Computed values

| compound | space group | system | theory | remark | result | experiment |
|---|---|---|---|---|---|---|
| La2CrO4 | No. 139 | - | DFT (LDA) | - | density of states within about 0.2 eV of the Fermi level 0.344 states/eV per atom; spin polarisation near the Fermi level -65.33 %; largest spin moment on one atom 2.033 μB | - |
| GaAl5As6 | No. 156 | - | DFT-PBEsol | - | volume 22.9 Å³/atom | - |
| NiSi2 | No. 225 | - | GFN1-xTB (tight binding) | - | volume 15.0 Å³/atom | volume = 13.17 Å³/atom (diffraction) |
| Li2SnMoO6 | No. 148 | - | DFT-PBE | - | electron effective mass 1.09 m_e | - |
| Hf2ZrO6 | No. 71 | - | DFT (r2SCAN) | - | volume 10.8 Å³/atom | - |
| Ni2Co5Pt3 | No. 156 | - | EAM (force field) | - | shear modulus (Hill average) 58.25 GPa; Young's modulus (Hill average) 158.5 GPa; elastic constant C11 263.3 GPa; elastic constant C12 164.8 GPa; elastic constant C13 137.7 GPa; elastic constant C33 293.5 GPa | - |
| Li2Cu2TiS4 | I-42m | - | DFT-PBEsol | - | calculated band gap 1.44 eV | - |
| Y5AsSe3Te3 | No. 156 | - | PET-OMat-S (machine-learned potential) | doubtful: it includes the strain energy of another functional's geometry | formation energy -1.05 eV/atom | - |
| cinnabar (HgS) | No. 154 | biaxial ε∥ = -0.75%, (10-10) plane | PBE+D3(BJ) | - | volume 23.6 Å³/atom | unstrained HgS (P3221): volume = 23.55 Å³/atom (diffraction) |
| In4NAs3 | No. 25 | biaxial ε∥ = +1%, (010) plane | CHGNet 0.3.0 (machine-learned potential) | - | volume 25.7 Å³/atom | - |
| MnCrTi2O6 | R3 | - | MACE-MPA-0 (machine-learned potential) | - | volume 11.3 Å³/atom | - |
| wurtzite GaAs | No. 186 | at p = 2 GPa | DFT-PBE | - | lowest optical phonon at the zone centre (negative if imaginary) 52.34 cm⁻¹ | - |
| ordered SrHf0.5Ti0.5O3 | No. 124 | - | MACE-MPA-0 (machine-learned potential) | - | formation energy -3.41 eV/atom | - |
| Co | Im-3m | - | DFT (LDA) | - | magnetic moment 1.61 μB/atom | saturation moment per atom = 1.41 μB (bcc) |
| YLuSi2O7 | No. 5 | -0.8% axial strain in the [001] direction | DFT-PBE | doubtful | hole mass (harmonic mean over directions) 2.485 m_e | - |
| CuAu-ordered In0.5Ga0.5Sb | - | - | PBE+D3 | - | volume 32.4 Å³/atom | - |
| ordered Zr0.25Ti0.75Si0.75Ge0.25 | No. 6 | biaxial ε∥ = +2.4%, (001) plane | DFT-PBE | - | density of states within about 0.2 eV of the Fermi level 0.390 states/eV per atom | - |
| ordered Ba0.5Sr0.5TiO3 | No. 44 | - | DFT-PBE | - | calculated band gap 2.14 eV | Ba0.5Sr0.5TiO3 (alloy, Pm-3m): optical gap = 3.96 eV (film) |
| NbW2Si6 | No. 69 | - | DFT-PBEsol | - | lattice constant a 4.555 Å; lattice constant b 7.927 Å; lattice constant c 13.67 Å; density 8.468 g/cm³; mean distance to the nearest neighbour 2.619 Å; shortest distance from W to its first shell of neighbours 2.613 Å | - |
| Co11Pd3 | No. 156 | biaxial ε∥ = -2.4%, (0001) plane | DFT-PBEsol | - | lattice constant a 2.495 Å; lattice constant c 28.90 Å; density 10.31 g/cm³; mean distance to the nearest neighbour 2.428 Å; shortest distance from Co to its first shell of neighbours 2.391 Å; longest distance from Co to its first shell of neighbours 2.648 Å | - |
| ordered CoNiGe0.5Si1.5 | No. 6 | - | DFT-PBE | - | density of states within about 0.2 eV of the Fermi level 0.371 states/eV per atom | - |
| Ru5Rh | No. 12 | biaxial ε∥ = +1.6%, (001) plane | PET-OMat-S (machine-learned potential) | - | volume 14.2 Å³/atom | - |
| diamond-cubic Ge | No. 227 | - | DFT (LDA) | - | Poisson's ratio (Hill average) 0.198; Vickers hardness (empirical estimate) 8.308 GPa; longitudinal speed of sound in a polycrystal 5.144 km/s; transverse speed of sound in a polycrystal 3.157 km/s; elastic Debye temperature 371.1 K | Poisson's ratio = 0.27 (diamond, 300 K), Vickers hardness = 7.5 GPa (single crystal, 300 K), longitudinal speed of sound = 5.18 km/s (293 K), transverse speed of sound = 3.1 km/s (293 K), Debye temperature = 366 K |
| ordered ZnGe0.25Si0.75As2 | No. 81 | - | DFT (LDA) | - | calculated band gap 0.71 eV | - |
| RhCu5Al6 | Pmmm | - | DFT (r2SCAN) | - | volume 13.0 Å³/atom | - |
| NbW3S7Se | No. 6 | +2% (001) biaxial strain, out-of-plane dimension fixed | DFT (LDA) | - | energy relative to the unstrained cell 12.51 meV/atom; mean in-plane stress, positive in tension 5.485 GPa | - |
| ordered PbS0.5Se0.5 | No. 12 | - | r²SCANh | - | calculated smallest direct gap 1.096 eV | PbS0.5Se0.5 (alloy, Fm-3m): band gap = 0.33 eV (300 K) |
| Y2RhZn | P4/mmm | +1.5% biaxial strain in the (001) plane | DFT-PBE | doubtful | density of states within about 0.2 eV of the Fermi level 0.733 states/eV per atom; mean Fermi velocity 4.401 10⁵ m/s | - |
| CuRh2O4 | No. 227 | biaxial ε∥ = +1%, (001) plane | DFT (r2SCAN) | - | largest spin moment on one atom 0.372 μB | unstrained CuRh2O4 (tetragonally distorted spinel, I41/amd): ordered moment = 0.56 μB (powder, for Cu, 4 K, neutron scattering) |
| ordered Fe2As0.5P0.5 | No. 99 | - | DFT-PBEsol | - | volume 11.5 Å³/atom | - |
| Ga2AlPAs2 | No. 119 | biaxial ε∥ = +2%, (001) plane | optB88-vdW | - | energy relative to the unstrained cell 6.256 meV/atom; mean in-plane stress, positive in tension 2.110 GPa | - |
| RbLi6BiO6 | R-3m | - | DFT-PBE | - | hole mass (harmonic mean over directions) 1.725 m_e; shear modulus (Hill average) 47.60 GPa; Young's modulus (Hill average) 119.0 GPa; elastic constant C11 143.3 GPa; elastic constant C12 56.29 GPa | - |